DFT results

MgIn2Se2Te2 (C2)
functional: HSE06
calculated E_g: 1.91 eV

trigonal CuO3ScZn (P3m1)
functional: HSE06+D3(BJ)
calculated E_g^dir: 2.108 eV

trigonal Hf2S2Se8Sn3 (P3m1)
functional: HSE06+D3
calculated E_g: 1.22 eV

orthorhombic AgTa3 (Cmmm), under an applied pressure of 8 GPa
functional: r2SCAN
S-wave velocity of the polycrystalline material: 2.044 km s⁻¹
θ_D from elastic constants: 266.2 K

CrAu4 (I4/m)
functional: r2SCAN
DOS near E_F (about ±0.2 eV): 0.393 states/eV per atom
spin polarization ratio near the Fermi energy: 21.40 %
max. atomic spin moment m_s: 3.506 Bohr magnetons
experiment: ordered moment 3.2 μB (Au4X structure, for Cr, literature magnetic measurement)

Cr3Mn (Cmcm)
functional: PET-OMat-S (machine-learned potential)
bulk modulus B_0: 186 GPa

trigonal AlGa2In3P3Sb3 (P31m)
functional: PBEsol
atomic volume: 27.0 Å³/atom

tetragonal ClFLi (I4/mmm)
functional: HSEsol
calculated E_g: 2.68 eV